Task: estimate the GGA-PBEsol result for sinoite (Si<sub>2</sub>N<sub>2</sub>O) (+0.8% biaxial strain parallel to (100)) (remark: without LO-TO splitting).
Answer: highest zone-center phonon frequency 1056 cm⁻¹

Task: estimate the PET-OMAD-S+D3(BJ) (machine-learned potential) result for AgHg<sub>2</sub>GaTe<sub>4</sub> [No. 121] (ε<sub>biax</sub> = +2.4% in the (001) plane, all other strains zero) (remark: without LO-TO splitting).
Answer: highest zone-center phonon frequency 190 cm⁻¹

Q: What does GGA-PBEsol give for IrCd<sub>2</sub> [No. 225] (at the lattice parameters of IrIn<sub>2</sub>) (remark: without LO-TO splitting)?
A: The highest zone-center phonon frequency is 143 cm⁻¹.

Q: What does GGA-PBEsol give for BaS<sub>2</sub> [No. 140] (remark: without LO-TO splitting)?
A: The highest zone-center phonon frequency is 474 cm⁻¹.
In the lab, BaS2 (C2/c) shows a highest zone-centre phonon of 474 cm⁻¹ (nanostructure, Raman).

Q: What does HSE12s give for LiPdP [F-43m] (remark: without LO-TO splitting)?
A: The highest zone-center phonon frequency is 424 cm⁻¹.

Task: estimate the GGA-PBEsol result for GeSiO<sub>3</sub> [No. 148] (remark: without LO-TO splitting).
Answer: highest zone-center phonon frequency 772 cm⁻¹

Q: What does r²SCAN give for stannite Cu2CdSnSe4 [I-42m] (-1.2% biaxial strain in the (100) plane) (remark: without LO-TO splitting)?
A: The highest zone-center phonon frequency is 231 cm⁻¹.

Q: What does GGA-PBEsol give for AgAuIn<sub>2</sub> [No. 38] (remark: without LO-TO splitting)?
A: The highest zone-center phonon frequency is 155 cm⁻¹.

Q: What does EAM (force field) give for PtAu<sub>2</sub> [No. 12] (ε = +2.4% along [100], all other strain components zero) (remark: without LO-TO splitting)?
A: The highest zone-center phonon frequency is 124 cm⁻¹.

Task: estimate the GGA-PBEsol result for hexagonal MnCoGe (+2.4% biaxial strain parallel to (10-10)) (remark: without LO-TO splitting).
Answer: highest zone-center phonon frequency 299 cm⁻¹

Q: What does HSE give for MgGa<sub>2</sub> [No. 191] (remark: without LO-TO splitting)?
A: The highest zone-center phonon frequency is 195 cm⁻¹.

Q: What does MACE-MPA-0 (machine-learned potential) give for BaAl2S4 [Ama2] (remark: without LO-TO splitting)?
A: The highest zone-center phonon frequency is 463 cm⁻¹.

Q: What does PET-OMat-S (machine-learned potential) give for A15 Nb<sub>3</sub>Rh (under uniaxial strain of +0.5% in the [110] direction) (remark: without LO-TO splitting)?
A: The highest zone-center phonon frequency is 294 cm⁻¹.

Task: estimate the r²SCAN result for LuNbO<sub>4</sub> [No. 14] (remark: without LO-TO splitting).
Answer: highest zone-center phonon frequency 820 cm⁻¹

Q: What does HSE03 give for HgLaScCd [No. 216] (remark: without LO-TO splitting)?
A: The highest zone-center phonon frequency is 140 cm⁻¹.

Q: What does GGA-PBEsol give for SrAl<sub>4</sub>S<sub>7</sub> [No. 15] (under uniaxial strain of +2% in the [010] direction) (remark: without LO-TO splitting)?
A: The highest zone-center phonon frequency is 515 cm⁻¹.